Q: What does mBEEF give for Mo4AlGeC2 (P-6m2, No. 187)?
A: The near-Fermi-level density of states (DOS, window half-width ≈ 0.2 eV) is 0.526 states/eV per atom.

Task: estimate the SCAN result for Pb2MgSn2S5 (R-3m, No. 166).
Answer: theoretical Eg^dir 0.460 eV

Task: estimate the PET-OMAD-S (machine-learned potential) result for Al5P2AsSb2 (P1, No. 1).
Answer: speed of sound (longitudinal, polycrystalline) 5.568 km s⁻¹, polycrystalline transverse sound velocity 3.097 km s⁻¹ and θD from elastic constants 355.8 K

Q: What does SevenNet-l3i5 (machine-learned potential) give for Li2ZnGeO4 (I-42m, No. 121) (remark: without LO-TO splitting)?
A: The top zone-centre optical mode is 676 1/cm.

Task: estimate the DFT-PBEsol result for chalcopyrite CdSnAs2 (+1.5% biaxial strain in the (001) plane).
Answer: mean atomic volume 28 Å³/atom

Q: What does BEEF-vdW give for FeCo2Pt5 (Cmmm) (remark: doubtful: it includes the strain energy of another functional's geometry)?
A: The formation energy is -0.1 eV per atom.

Q: What does DFT-HSE06 give for Zr3Au3Zn3Al2Ga (P-1, No. 2) (on the lattice of Ti3Au3Zn3Al2Ga)?
A: The theoretical bandgap is 0.0 eV.

Task: estimate the vdW-DF3-opt1 result for RuBi2 (C2/m, No. 12).
Answer: formation energy 0.1 eV per atom

As measured, Ga2Se3 (Cc) has a = 6.66 Å (diffraction structure determination, on the paper's own axes).
Q: What does DFT-HSE06 give for β-Ga2Se3 (Cc, No. 9) (+1% uniaxial strain along [010])?
A: The lattice parameter a is 6.715 Å, the unit-cell edge length b is 11.97 Å, the cell parameter along the c axis is 6.683 Å, the D_calc is 4.901 g cm⁻³, the ⟨dNN⟩ is 2.386 Å and the minimum first-shell coordination distance d_min of Ga is 2.337 Å.

In experiments on FePt3 (isoferroplatinum, Pm-3m), the density is 18.42 g/cm³ (calculated from X-ray cell).
Q: What does DFT-r2SCAN give for FePt3 (R-3m, No. 166)?
A: The D_calc is 18.13 g cm⁻³, the ⟨dNN⟩ is 2.652 Å, the lattice parameter a is 2.751 Å, the cell parameter along the c axis is 26.88 Å and the average Fe-site bond length (12 nearest neighbors) is 2.685 Å.

Q: What does PET-OMAD-S+D3(BJ) (machine-learned potential) give for Ga8TeSe4S3 (P3m1, No. 156)?
A: The wavenumber of the lowest-lying optical phonon at the Brillouin zone centre (negative if imaginary) is 14.02 1/cm.

Q: What does PET-OMat-S (machine-learned potential) give for FeNi2Sb (Fm-3m) (remark: not the ground state)?
A: The mean atomic volume is 14 Å³/atom.